{"compound": "In₂Te₅", "space_group": "Cmc2₁", "method": "rev-vdW-DF2", "remark": "doubtful: two programs disagree under rev-vdW-DF2", "direction-averaged hole mass mh (harmonic mean) [m_e]": 0.365}
{"compound": "CrTe₂F", "space_group": "R3̄m", "method": "r²SCAN", "magnetic moment per atom [Bohr magnetons per atom]": 0.75}
{"compound": "PdNi6Cu3Sn2", "space_group": "P-3m1", "method": "PBEsol", "DOS within ~0.4 eV of EF [states/eV per atom]": 0.725}
{"compound": "Au₄Ga₃Pb₃", "space_group": "P3m1", "method": "HSE06", "formation energy per atom [eV/atom]": -0.10}
{"compound": "MgTiIrAl", "space_group": "F4̄3m", "method": "vdW-DF-cx", "formation energy per atom [eV/atom]": -0.63}
{"compound": "Fe₂Sn", "space_group": "P3̄m1", "system": "spin-paired calculation", "method": "PBEsol", "atomic volume [Å^3/atom]": 13.1, "measured": "Fe2Sn (P63/mmc): volume = 13.45 Å³/atom (diffraction)"}
{"compound": "CoRh3Sb4P4", "space_group": "P1", "method": "PBEsol", "remark": "doubtful", "direction-averaged hole mass mh (harmonic mean) [m_e]": 0.393}
{"compound": "L10 NiPd", "method": "LDA", "atomic volume [Å^3/atom]": 12.3}
{"compound": "In2AlSe4", "space_group": "I-4", "method": "PBEsol", "atomic volume [Å^3/atom]": 28.2}
{"compound": "TaNbRu₂Ni₄", "space_group": "Pmm2", "method": "MACE-MPA-0 (machine-learned potential)", "remark": "without LO-TO splitting", "highest optical phonon frequency at Γ [cm-1]": 232}
{"compound": "Hf₄Pt₄Zn₃Cd", "space_group": "P1̄", "system": "-1.2% (010) biaxial strain", "method": "r²SCAN", "DOS within ~0.4 eV of EF [states/eV per atom]": 0.361, "E(ε) − E(0) [meV per atom]": 4.751, "⟨σ∥⟩ (tension positive) [GPa]": -3.562}
{"compound": "LaCoNiGa₅", "space_group": "C2/m", "method": "r²SCAN", "atomic volume [Å^3/atom]": 16.8}